Computed values

With HSE06 hybrid DFT, we obtain for monoclinic Ba3Mo2O8 in C2/c a calculated band gap of 2.05 eV.
With r2SCAN meta-GGA, we obtain for rock-salt thorium monoselenide a volume of 26.2 Å³ per atom. Measurements on it find a volume of 25.35 Å³/atom (diffraction).
With PET-MAD, by classical dynamics, we obtain for orthorhombic Li2SiS3 in Cmc21 (element: Li, temperature: 700, vacancies: 2) a log10 of Li's tracer diffusion coefficient (or its upper limit) at 700 K with 2% of its sites empty, in dynamics under a universal potential of -5.97 cm²/s and a log10 of Li's ionic conductivity (or its upper limit) at 700 K with 2% of its sites empty, in dynamics under a universal potential of -1.17 S/cm.
With r2SCAN meta-GGA, we obtain for hexagonal SmRhSn in P-62m a shear modulus of 33 GPa and a Young's modulus of 89 GPa.
With r2SCAN+rVV10, we obtain for tetragonal Na3BeH5 in I4/mcm an energy of formation of -0.31 eV per atom.
With r2SCAN meta-GGA, we obtain for orthorhombic PuCu4Al in Cmmm a density of 9.46 g/cm³, an energy above competing phases of -5 meV/atom, a cohesive energy of 3.94 eV/atom and a states at Fermi level of 0.61 per eV per atom.
With r2SCAN+U, we obtain for monoclinic Na3FeO3 in Cc a bulk modulus of 60 GPa.
With r2SCAN meta-GGA, we obtain for the (110) surface of cubic Cu3Ru4O12 in Im-3 a surface energy of 1.40 J/m².